Simulation summary

When PbSn<sub>3</sub>O<sub>4</sub> (Cm, No. 8) is calculated with LDA, the computed band gap is 1.26 eV.
We ran PBE+D3(BJ) on Hf<sub>2</sub>SSe<sub>2</sub>Te (P3m1, No. 156) (under 1 GPa) and found that its computed band gap is 0.00 eV.
We ran HSE06@PBE on Zn<sub>4</sub>MgO<sub>5</sub> (Cm, No. 8) and found that its computed band gap is 2.90 eV. When Mg0.2Zn0.8O (wurtzite, P63mc) is measured, the band gap is 3.58 eV (film, 300 K, UV-Vis transmittance and reflectance).
When a sheet of Bi3InTe6 is calculated with HSE06@PBE, the computed band gap is 0.91 eV.
We ran LDA on zinc-blende titanium carbide and found that its computed band gap is 0.30 eV.
We ran HSE06@PBE on AlGa<sub>2</sub>PAs<sub>2</sub> (Imm2, No. 44) (+2.4% uniaxial strain parallel to [001]) and found that its computed band gap is 1.68 eV.
We ran GW (G0W0@PBE) on cubic perovskite potassium zinc fluoride (-0.8% uniaxial strain parallel to [001]) (remark: doubtful: the step to a band edge, which was taken from another method's bands, may not hold here) and found that its computed band gap is 7.05 eV.
We ran r2SCAN+rVV10 on CrB (Cmcm) (+1% uniaxial strain along [010]) and found that its computed band gap is 0.00 eV. When unstrained CrB (orthorhombic, Bf type, Cmcm) is measured, the band gap is 0 eV (metallic, no gap).
When ZnCdSeTe (R3m, No. 160) is calculated with HSE06+D3(BJ)-ATM, the computed band gap is 1.54 eV.
We ran LDA on Cr<sub>2</sub>Zr<sub>4</sub>C<sub>3</sub>N<sub>3</sub> (P4mm, No. 99) (without spin polarization) and found that its computed band gap is 0.00 eV.
We ran LDA on TiHfN (Pm, No. 6) and found that its computed band gap is 0.00 eV.
When ZnCdNI (R3m, No. 160) (lattice fixed to that of MgZnNI) is calculated with r2SCAN, the computed band gap is 0.00 eV.